Computed values

With r²SCAN, we obtain for ordered Cs<sub>0.5</sub>K<sub>0.5</sub>H in R3m (remark: without LO-TO splitting) a highest zone-center phonon frequency of 759 cm⁻¹.
With r²SCAN, we obtain for SnCu<sub>2</sub>MgS<sub>4</sub> in P-42m (remark: without LO-TO splitting) a highest zone-center phonon frequency of 365 cm⁻¹.
Calculations on BiNiPd in P-62m with r²SCAN (remark: without LO-TO splitting) yield a highest zone-center phonon frequency of 247 cm⁻¹.
Calculations on AuPbSnCl<sub>7</sub> in P1 with r²SCAN (remark: without LO-TO splitting) yield a highest zone-center phonon frequency of 343 cm⁻¹.
With LDA, we obtain for SiS2 in P21/c (remark: without LO-TO splitting) a highest zone-center phonon frequency of 601 cm⁻¹. In experiments on SiS2 (bulk chain structure of edge-sharing tetrahedra, Ibam), the highest zone-centre phonon is 630 cm⁻¹ (Raman).
Calculations on ordered TiS<sub>0.4</sub>Se<sub>1.2</sub>Te<sub>0.4</sub> in P3m1 ((0001) biaxial strain, ε = -1%) with r2SCAN+rVV10 (remark: without LO-TO splitting) yield a highest zone-center phonon frequency of 371 cm⁻¹.
With HSE06, we obtain for RhZr<sub>2</sub>Mg in P4mm (+1.5% [110] uniaxial strain) (remark: without LO-TO splitting) a highest zone-center phonon frequency of 285 cm⁻¹.
Calculations on In<sub>5</sub>PN<sub>2</sub>Sb<sub>2</sub> in C2/m with r²SCAN (remark: doubtful: it relaxed to a cell whose proportions differ from the given one's by over 8%; without LO-TO splitting) yield a highest zone-center phonon frequency of 404 cm⁻¹.
Calculations on HfZrS2Se2 in Cm (+3% uniaxial strain along [010]) with r2SCAN+D3(BJ) (remark: without LO-TO splitting) yield a highest zone-center phonon frequency of 302 cm⁻¹.
Calculations on Mo<sub>2</sub>W in P-1 ((010) biaxial strain, ε = +1.5%) with PBEsol (remark: without LO-TO splitting) yield a highest zone-center phonon frequency of 259 cm⁻¹.
With r²SCAN, we obtain for ordered In<sub>0.5</sub>Al<sub>0.5</sub>N in P3m1 (+1.6% [1-100] uniaxial strain) (remark: without LO-TO splitting) a highest zone-center phonon frequency of 721 cm⁻¹.
Calculations on Al<sub>2</sub>InN<sub>3</sub> in I-4m2 with PBEsol (remark: without LO-TO splitting) yield a highest zone-center phonon frequency of 714 cm⁻¹.
Calculations on InCdSc<sub>2</sub> in Fm-3m with BEEF-vdW (remark: without LO-TO splitting) yield a highest zone-center phonon frequency of 185 cm⁻¹.
With SevenNet-l3i5 (machine-learned potential), we obtain for CrTi<sub>2</sub> in Cmcm ((001) biaxial strain, ε = -1.5%) (remark: without LO-TO splitting) a highest zone-center phonon frequency of 264 cm⁻¹.
With PET-OMAD-S+D3(BJ) (machine-learned potential), we obtain for ε-InSe in P-6m2 (+2.4% uniaxial strain along [0001], other dimensions held) (remark: without LO-TO splitting) a highest zone-center phonon frequency of 228 cm⁻¹. As measured, unstrained InSe (P-6m2) has a highest zone-centre phonon of 226 cm⁻¹ (Raman scattering).
Calculations on V<sub>3</sub>TaCN<sub>3</sub> in P4mm with PBEsol (remark: without LO-TO splitting) yield a highest zone-center phonon frequency of 708 cm⁻¹.